As measured, unstrained Ag2O (Pn-3m) has a band gap of 1.2 eV (approximate value). B3LYP gives cubic silver oxide in No. 224 (-1.6% biaxial strain in the (001) plane) a calculated bandgap energy of 1.54 eV.
When unstrained AlN (2H, P63mc) is measured, the band gap is 6.2 eV (direct). HSE06@PBE gives wurtzite aluminum nitride in No. 186 (+1.5% uniaxial strain along [11-20]) a calculated bandgap energy of 5.42 eV.
GFN1-xTB (tight binding) gives orthorhombic ZrTi3O8 in No. 65 (-0.8% biaxial strain in the (010) plane) a calculated bandgap energy of 1.62 eV.
DFT-PBEsol predicts that orthorhombic Sc2AlInN4 in No. 25 (-1.6% biaxial strain in the (001) plane) has a calculated bandgap energy of 1.08 eV.
PBE+D3(BJ) predicts that orthorhombic GaB7N4P4 in No. 25 (at 3 GPa) has a calculated bandgap energy of 0.00 eV.
DFT-PBE predicts that orthorhombic Ta2GaAl in No. 47 (-0.75% biaxial strain in the (001) plane) has a calculated bandgap energy of 0.00 eV.
HSE06@PBE gives tetragonal calcium hydride chloride (CaHCl) in No. 129 a calculated bandgap energy of 5.19 eV.
DFT-PBEsol gives orthorhombic VNbO4 in No. 65 (+3.6% biaxial strain in the (001) plane) a calculated bandgap energy of 0.00 eV.
hybrid DFT (HSE06) predicts that tetragonal Mg2ZnO3 in No. 139 (-0.75% biaxial strain in the (001) plane) has a calculated bandgap energy of 4.26 eV.
DFT-PBE gives monoclinic Co8Si3Ge in No. 6 (+1.5% biaxial strain in the (001) plane) a calculated bandgap energy of 0.00 eV.
DFT-PBEsol predicts that trigonal Pt4TeS3Se4 in No. 156 has a calculated bandgap energy of 0.00 eV.
Experimentally, unstrained BN (phase not stated) has a band gap of 6.4 eV (300 K, indirect). GFN1-xTB (tight binding) gives w-BN in P63mc (+1.5% biaxial strain in the (10-10) plane) a calculated bandgap energy of 9.06 eV.
DFT-PBE predicts that a sheet of InTe (on the lattice of InSe) has a calculated bandgap energy of 1.20 eV.
DFT-PBEsol predicts that orthorhombic SnSiGe2 in No. 25 (-2% biaxial strain in the (010) plane) has a calculated bandgap energy of 0.00 eV.
optB88-vdW predicts that Ga4N3As in P3m1 has a calculated bandgap energy of 0.00 eV.
HSE06@PBE gives monoclinic Ge2STe in No. 8 a calculated bandgap energy of 0.62 eV.
DFT-PBEsol gives tetragonal Ge5HfN8 in No. 82 a calculated bandgap energy of 1.47 eV.
DFT-PBEsol gives orthorhombic OsRuB4 in No. 25 a calculated bandgap energy of 0.00 eV.
DFT-PBE gives Na6GeO in P-6m2 a calculated bandgap energy of 0.00 eV.
As measured, NbN (Fm-3m) at ambient pressure has a band gap of 0 eV (a metal, no gap). DFT-PBE gives NbN in P63mc (at 3 GPa) a calculated bandgap energy of 0.00 eV.
DFT (r2SCAN) gives trigonal TiMoS2Se2 in No. 156 a calculated bandgap energy of 0.00 eV.
Measurements on unstrained Mg3P2 (Ia-3) find a band gap of 1.6 eV (approximate value). PBE0@PBE predicts that trigonal magnesium phosphide (Mg3P2) in No. 164 (-0.5% biaxial strain in the (0001) plane) has a calculated bandgap energy of 2.49 eV.
PBEsol+D3(BJ) gives tetragonal HgBiAlTe4 in No. 82 a calculated bandgap energy of 0.20 eV.
hybrid DFT (HSE06) predicts that tetragonal SbTe4 in No. 124 has a calculated bandgap energy of 0.00 eV.
HSE06@PBE predicts that rhombohedral Si3GeO8 in No. 148 has a calculated bandgap energy of 4.70 eV.
Experimentally, unstrained CuInSe2 (phase not stated) has a band gap of 1.01 eV (300 K, slightly Cu-poor, about 23% Cu). WC gives CuInSe2 in P-4m2 (-1% biaxial strain in the (001) plane) a calculated bandgap energy of 0.00 eV.
In the lab, RbI (Fm-3m) shows a band gap of 6.1 eV (rocksalt). PBE+D4 predicts that NaCl-type rubidium iodide has a calculated bandgap energy of 3.85 eV.
HSE06@PBE gives SnPbO2 in Cm a calculated bandgap energy of 2.08 eV.
HSE06@PBE gives rhombohedral Ba2LaTaO6 in No. 148 (-2.25% uniaxial strain along [0001], other dimensions held) a calculated bandgap energy of 5.29 eV.
DFT (LDA) gives rhombohedral Li2NbBiO6 in No. 146 (-1% uniaxial strain along [0001]) a calculated bandgap energy of 1.58 eV.
PBE+D3(BJ) predicts that monoclinic Bi2Sb2STe5 in No. 6 (+4.5% uniaxial strain along [100]) has a calculated bandgap energy of 0.00 eV.
DFT-PBEsol predicts that trigonal Y2InN3 in No. 164 has a calculated bandgap energy of 1.24 eV.